DFT results

## cobalt iridium nickel silicide CoIr3Ni2Si3 (space group P3m1)
PBEsol results
DOS near EF (about ±0.2 eV): 0.786 states/eV per atom
spin polarization near EF: -8.29 %
maximum local spin moment: 0.659 Bohr magnetons

## rhombohedral germanium(II) telluride
PBEsol results
E_f: -0.1 eV atom⁻¹
expt.: formation enthalpy = -33.5 kJ/mol, or -0.174 eV/atom

## Sr-Ni-Ag compound SrNi2Ag3 (space group P6/mmm), (0001) biaxial strain, ε = +1%
MACE-MPA-0 (machine-learned potential) results
energy relative to the unstrained structure: 1.187 meV per atom
average in-plane stress (tensile positive): 0.960 GPa

## Na2Pb6BiSbO12 (space group R-3)
PBE results
calculated direct gap Eg,dir: 1.214 eV

## palladium gallium antimonide Pd2GaSb (space group Pmn2_1), lattice fixed to that of Ni2GaSb
vdW-DF-cx results
calculated band gap: 0.0 eV

## Ni9Pt2Mn (space group P4/mmm)
MACE-MPA-0 (machine-learned potential) results
G_VRH: 92.57 GPa
Hill Young's modulus EH: 240.9 GPa
elastic stiffness constant C11: 283.9 GPa
elastic stiffness constant C12: 163.8 GPa
elastic stiffness constant C13: 162.0 GPa
elastic stiffness constant C33: 274.3 GPa

## SnSi3 (space group P21/m)
PBEsol results
cell volume per atom: 23 Å³ per atom

## BiSbGa2Te6, freestanding sheet
LDA results
average electron effective mass: 0.19 mₑ

## cadmium metaarsenate (CdAs2O6) (space group P-31m)
PET-MAD-S 1.6+D3(BJ) (machine-learned potential) results
cell volume per atom: 11 Å³ per atom
expt.: volume = 10.91 Å³/atom (293 K, diffraction)

## MgHgHF3 (space group Cmcm)
SevenNet-0 (machine-learned potential) results
cell volume per atom: 14 Å³ per atom

## In3Ga3S2Se4 (space group Cm)
HSE06@PBE results
calculated direct gap Eg,dir: 1.450 eV

## Co7Ni (space group Pmm2), +1.5% biaxial strain in the (001) plane
WC results
calculated band gap: 0.0 eV

## double perovskite LiSr2ReO6 (space group Fm-3m)
HSE06@PBE results
calculated direct gap Eg,dir: 3.486 eV

## strontium zinc nitride Sr2ZnN2 (space group I4/mmm)
PBEsol results
lowest Γ-point phonon frequency excluding acoustic modes (imaginary reported as negative): 110.2 cm-1

## magnesium metagermanate (MgGeO3) (space group R-3), lattice fixed to that of MgTiO3
PBE results
mean distance to the closest neighbouring atom: 1.946 Å
mean bond length between the Ge site and its 3 nearest neighbours: 1.915 Å

## iridium vanadium oxide Ir3VO8 (space group Cmmm)
vdW-DF-C09 results
calculated band gap: 0.0 eV

## wurtzite lithium chloride
PBE results
cell volume per atom: 21 Å³ per atom
expt.: LiCl (Fm-3m): volume = 17.00 Å³/atom (diffraction)

## Ru-Cu-Nb compound RuCuNb2 (space group P4/mmm)
PET-OMat-S (machine-learned potential) results
remark: without LO-TO splitting
ω_max(Γ): 220 cm-1

## magnesium zinc oxide MgZnO2 (space group P3m1), (10-10) biaxial strain, ε = -2%
r²SCAN+D4 results
average electron effective mass: 0.33 mₑ

## indium gallium aluminum arsenide InGa2AlAs4 (space group P-4m2), under uniaxial strain of -2.4% in the [100] direction
PBEsol results
average electron effective mass: 0.03 mₑ

## indium(II) telluride (InTe), freestanding sheet
PBE+SOC results
calculated direct gap Eg,dir: 1.277 eV

## lanthanum scandium aluminum oxide LaScAl2O6 (space group Imm2), at 1.5 GPa
PBEsol results
calculated band gap: 3.7 eV

## stishovite (silicon(IV) oxide) (space group P4_2/mnm), at 9 GPa
GW (G0W0 from PBE) results
calculated band gap: 8.3 eV
expt.: SiO2 (P42/mnm) at ambient pressure: optical gap = 8.75 eV (single crystal, 290 K, optical absorption threshold)

## lead titanium ruthenium oxide Pb2TiRuO6 (space group Fm-3m)
SevenNet-0 (machine-learned potential) results
remark: without LO-TO splitting
ω_max(Γ): 734 cm-1

## Al4P3As (space group Amm2)
MACE-MPA-0+D3(BJ) (machine-learned potential) results
G_VRH: 41.35 GPa
Hill Young's modulus EH: 109.0 GPa
Poisson's ratio (Voigt–Reuss–Hill average): 0.318
estimated Vickers hardness (empirical correlation): 6.244 GPa
polycrystalline longitudinal sound velocity: 7.494 km s⁻¹
S-wave velocity of the polycrystalline material: 3.868 km s⁻¹

## Gd2TlSi3 (space group Fddd)
PBE+U results
lattice parameter a: 8.208 Å
cell length b: 15.98 Å
c-axis lattice parameter: 16.32 Å

## inverse perovskite Ba3PbO (space group Pm-3m), (001) biaxial strain, ε = -2.4%
B3LYP results
calculated band gap: 0.6 eV

## SnSi7C8 (space group Pm)
LDA results
average electron effective mass: 0.35 mₑ

## hafnium tungsten oxide HfWO5 (space group Pm), under uniaxial strain of +1.2% in the [001] direction
PET-OMAD-S (machine-learned potential) results
cell volume per atom: 14 Å³ per atom

## tetragonal hafnium dioxide, (001) biaxial strain, ε = +4.5%
r2SCAN results
remark: doubtful
directionally averaged hole effective mass (harmonic mean): 1.316 mₑ

## AuCuSn8 (space group C222), +1.5% shear strain between [100] and [001]
PBEsol results
remark: doubtful
DOS near EF (about ±0.2 eV): 0.455 states/eV per atom

## GaAl2As3 (space group I-4m2)
PBEsol results
polycrystalline longitudinal sound velocity: 5.454 km s⁻¹
S-wave velocity of the polycrystalline material: 3.101 km s⁻¹
θD from elastic constants: 361.7 K